Formula & Space group & Case & Theory & Remark & Calculated min. direct gap [eV] & experiment \\
\hline
Li2ZnGe & F-43m, no. 216 & - & r²SCAN0 & - & 2.15 & - \\
beta-GeS2 & P21/c & - & B3LYP & it relaxed far from the starting structure & 3.76 & - \\
Na2CdGe2S6 & Cc, no. 9 & - & HSE06 & - & 3.43 & - \\
IrS2 & Pnma, no. 62 & - & HSE06 & - & 1.47 & optical gap 0.9 eV (300 K, direct) \\
Bi3O4Cl & C2/c, no. 15 & on the r2SCAN structure & PBE0 & - & 4.30 & - \\
Ba5(BO3)3F & Pnma, no. 62 & on the r2SCAN structure & LC-ωPBE & - & 11.11 & optical gap 5.3 eV (orthorhombic, Sr5(BO3)3F type, single crystal, 300 K, optical absorption) \\
cubic perovskite CsSnCl3 & - & on the r2SCAN+rVV10 structure & G₀W₀@r²SCAN & - & 1.87 & band gap 2.83 eV (cubic perovskite, powder, 300 K, UV-visible diffuse reflectance) \\
GaBr3 & P21/c & - & r²SCAN0 & - & 5.74 & - \\
wurtzite-stannite Cu2CdGeS4 & - & - & r2SCAN & - & 0.81 & band gap 2.05 eV (orthorhombic) \\
Na2Ti2As2O & I4/mmm, no. 139 & - & HSE06 & - & 0.57 & - \\
LiBaF3 & Pm-3m, no. 221 & - & r²SCAN0 & - & 10.00 & optical gap 10.08 eV (single crystal, VUV absorption edge) \\
K2O2 & Cmce, no. 64 & - & HSEsol & - & 4.20 & - \\
Tm2CdS4 & Fd-3m & on the r2SCAN structure & G₀W₀@HSE06 & 4f levels left out & 2.99 & band gap 2.4 eV (spinel) \\
Na2ZnGe2S6 & Cc, no. 9 & on the r2SCAN structure & QSGW with the vertex & - & 4.50 & band gap 3.25 eV \\
Na2MnGe2Se6 & I4/mcm, no. 140 & - & MS2 & - & 1.75 & - \\
cubic AlAs & - & on the r2SCAN structure & G₀W₀@r²SCAN & - & 3.19 & smallest direct gap 2.9 eV (zinc blende, photoresponse of surface barrier contact) \\